Calculated properties

GGA-PBEsol gives a neutral Te vacancy in KInTe2 [I4/mcm] (32-atom cell, from the pure elements) a defect formation enthalpy ΔH_f of 1.77 eV.

SevenNet-0 (machine-learned potential) predicts that F on the O site (F_O) in potassium auride oxide [Pm3̄m] (1 in 7) has a substitutional energy of -2.81 eV.

HSE06@PBE gives the NaSnP (112̄0) surface [P6₃mc] (7.7 Å film) an E_vac − E_VBM of 4.00 eV.

PBE+D3(BJ) gives lanthanum iodide [R3̄] a cell volume per atom of 46.1 Å³ per atom.

SevenNet-0 (machine-learned potential) gives Mg3CdF8 [Cmmm] a cell volume per atom of 12.4 Å³ per atom.

GGA-PBEsol predicts that As on the Ge site (As_Ge) (next to 4 Si) in Ge₂Si [F222] (under -1% of biaxial strain in the (110) plane ({100} on the underlying cubic axes), 25% As) has a theoretical energy separation between the highest filled and lowest empty states of 0.000 eV.

r²SCAN predicts that Bi on the Sr site (Bi_Sr) in Sr₂ZrSnO₆ [I4/m] (1 in 6) (remark: doubtful: it includes the strain energy of another functional's geometry) has a substitutional energy of 6.65 eV.

GGA-PBE predicts that Ge on the Sb site (Ge_Sb) in Al₄P₂AsSb [R3m] (1 in 4) (remark: doubtful: the moment doesn't fit the electron count, so bands are partly filled on this k-mesh) has a cell spin magnetic moment of 0.560 Bohr magnetons and a largest local spin magnetic moment μ_spin of 0.082 Bohr magnetons.

GGA-PBEsol predicts that the (101) surface of SrCo2Ge2 [I4/mmm] (11.2 Å film) has a surface energy of 1.45 J/m2.

GGA-PBE gives the magnesium oxide (110) surface [Fm3̄m] (13.5 Å film) a theoretical band gap of 2.11 eV. Experiment gives bulk MgO (Fm-3m) a band gap of 7.8 eV.

r²SCAN+SOC predicts that Hf substituting for Sc in ScOs2 [P63/mmc] (1 in 12) has a density of states N(E) averaged over approximately E_F ± 0.4 eV of 0.827 states/eV per atom.

GGA-PBE gives the (11-20) surface of TiAl4 [R-3m] (5.9 Å film) a surface energy of 1.15 J/m2.

PET-OMat-S (machine-learned potential) predicts that a neutral N vacancy (next to 3 Si) in Ge3Si3N8 [P-6] (28-atom cell, from the pure elements) has a defect formation enthalpy ΔH_f of 4.51 eV.

r²SCAN+rVV10 predicts that the Al₂NP (112̄0) surface [P3m1] (7.0 Å film) has a surface energy of 0.59 J/m2.

DFT-LDA gives a neutral C vacancy (2-fold site) in rhombohedral B4C [R-3m] (60-atom cell, C-rich) (remark: doubtful: it includes the strain energy of another functional's geometry) a defect formation enthalpy ΔH_f of 0.69 eV.

PBE+D3(BJ) predicts that the tin dioxide (0001) surface [P3₂21] (10.4 Å film) has a CBM depth below vacuum of 5.52 eV. As measured, SnO2 (P42/mnm) has an electron affinity of 4.8 eV.